Calculated properties

Task: estimate the HSE06@PBE result for SnSSe in Cm (+2.4% biaxial strain in the (100) plane).
Answer: calculated bandgap energy 1.13 eV
When SnSSe (alloy, P-3m1) is measured, the band gap is 1.59 eV (nanostructure, diffuse reflectance).

Task: estimate the PET-MAD-S 1.6 (machine-learned potential) result for cubic Hg$_3$Na in Pm-3m, no. 221.
Answer: VRH shear modulus G 4.93 GPa, Young's modulus (Voigt–Reuss–Hill average) 13.88 GPa, C$_{11}$ 27.44 GPa, C$_{12}$ 23.51 GPa, C$_{44}$ 8.97 GPa and Poisson's ratio from the Hill-averaged bulk and shear moduli 0.407

Q: What does PBEsol give for cubic spinel Cr$_2$CdO$_4$ (↑↓↑↓ spin stacking of (001) planes)?
A: The average volume per atom is 11.2 A^3/atom.
In experiments on Cr2CdO4 (Fd-3m), the volume is 11.34 Å³/atom (diffraction).

Task: estimate the GFN1-xTB (tight binding) result for rhombohedral ordered In$_{0.2}$Ga$_{0.6}$Al$_{0.2}$P in R3m, no. 160 (biaxially strained by +2.25% in the (0001) plane, cell otherwise fixed).
Answer: strain energy E$_s$ 11.42 meV per atom and mean in-plane stress σ$_∥$ (positive = tensile) 3.380 GPa

Task: estimate the LDA result for LiFeZr2O6 in Pmm2 (at 8 GPa).
Answer: mean density of states in a window of roughly ±0.2 eV centred on E$_F$ 0.168 states/eV per atom, spin polarization P close to the Fermi level -56.98 % and largest on-site spin moment 3.901 μ_B

Task: estimate the PET-OMAD-S (machine-learned potential) result for hexagonal ZrTa$_2$N$_3$ in P-62m, no. 189.
Answer: bulk modulus B 272 GPa

Task: estimate the PBEsol result for trigonal Si$_3$C in P3m1, no. 156 (pressurized to 1.5 GPa).
Answer: a 3.344 Å, c-axis lattice parameter 17.75 Å, volumetric mass density 2.790 g/cm3 and mean nearest-neighbor separation 2.013 Å

Task: estimate the GFN1-xTB (tight binding) result for fluorite-type CoSi$_2$ in Fm-3m, no. 225 (uniaxial strain ε = +1% along [111]).
Answer: average volume per atom 13.7 A^3/atom
In experiments on unstrained CoSi2 (Fm-3m), the volume is 12.87 Å³/atom (diffraction).

Task: estimate the PBE+D3(BJ) result for hexagonal GaTlTe$_2$ in P-6m2, no. 187.
Answer: formation energy per atom -0.13 eV atom⁻¹

Task: estimate the PBEsol result for monoclinic FeAuTe$_2$ in Cm, no. 8 (uniaxial ε_[100] = +4.5%, ε$_⊥$ = 0).
Answer: mean nearest-neighbor separation 2.573 Å, smallest first-neighbour distance of iron 2.506 Å and d$_{max}$ from Fe to its first coordination shell 2.603 Å

Task: estimate the r²SCAN result for Ba2SnO4 in I4/mmm.
Answer: calculated bandgap energy 3.02 eV

Task: estimate the PBEsol result for trigonal TaSi$_2$C$_3$ in P3m1, no. 156 (-1% biaxial strain parallel to (0001)).
Answer: mean density of states in a window of roughly ±0.2 eV centred on E$_F$ 0.422 states/eV per atom, strain energy E$_s$ 3.787 meV per atom and mean in-plane stress σ$_∥$ (positive = tensile) -5.112 GPa

Task: estimate the PBE result for zinc blende CdTe (remark: without LO-TO splitting).
Answer: maximum zone-center phonon frequency (no LO-TO splitting) 131 cm-1
Measurements on it find a highest zone-centre phonon of 141 cm⁻¹ (Raman scattering).

Task: estimate the r²SCAN result for HgZn3Se4 in P3m1 (on the lattice of HgZn3S4).
Answer: mean nearest-neighbor separation 2.360 Å and mean distance between the selenium site and the 4 closest atoms 2.397 Å

Task: estimate the RPBE result for Rb2Se3 in Cmc21 (-2.25% uniaxial strain along [010], other dimensions held).
Answer: orientationally averaged effective hole mass (harmonic average) 1.296 mₑ

Task: estimate the HSE06@PBE result for proustite (Ag$_3$AsS$_3$) (-2.4% biaxial strain parallel to (0001)).
Answer: calculated bandgap energy 1.76 eV
In the lab, unstrained Ag3AsS3 (R3c) shows a band gap of 2.0 eV (approximate).

Q: What does rev-vdW-DF2 give for NiSi in Pmmn (+2.4% uniaxial strain along [010]) (remark: doubtful: it relaxed to a cell whose proportions differ from the given one's by over 8%)?
A: The mean density of states in a window of roughly ±0.2 eV centred on E$_F$ is 0.297 states/eV per atom, the average electron speed at the Fermi level is 5.623 10⁵ m/s, the strain energy E$_s$ is 0.681 meV per atom and the uniaxial stress (tension positive) is 0.409 GPa.

Q: What does SevenNet-l3i5 (machine-learned potential) give for Mo2Al in Fm-3m?
A: The lowest zone-centre optic mode frequency (negative when imaginary) is -88.73 cm-1.

Q: What does GFN1-xTB (tight binding) give for cubic InN?
A: The bulk modulus B is 77 GPa.
In experiments on InN (wurtzite, P63mc), the bulk modulus is 140 GPa (300 K, adiabatic, derived from measured elastic constants).

Q: What does PBE give for an ultrathin sheet of TiSeTe (remark: doubtful)?
A: The work function is 4.82 eV.

Q: What does SevenNet-0 (machine-learned potential) give for LaIrSi3 in I4mm?
A: The average volume per atom is 18.4 A^3/atom.
In the lab, LaIrSi3 (I4mm) shows a volume of 18.04 Å³/atom (diffraction).

Task: estimate the HSE06@PBE result for monoclinic Al$_2$Ga$_4$P$_5$Sb in Cm, no. 8 (+0.8% biaxial strain parallel to (010)).
Answer: calculated bandgap energy 1.18 eV

Q: What does PBEsol give for trigonal ordered Cd$_{0.25}$Zn$_{0.75}$S$_{0.75}$Se$_{0.25}$ in P3m1, no. 156 (+4.5% biaxial strain parallel to (0001)) (remark: without LO-TO splitting)?
A: The maximum zone-center phonon frequency (no LO-TO splitting) is 322 cm-1.

Task: estimate the r²SCAN result for hexagonal MoZrN$_2$ in P-6m2, no. 187 (-1% biaxial strain parallel to (10-10)).
Answer: average volume per atom 10.9 A^3/atom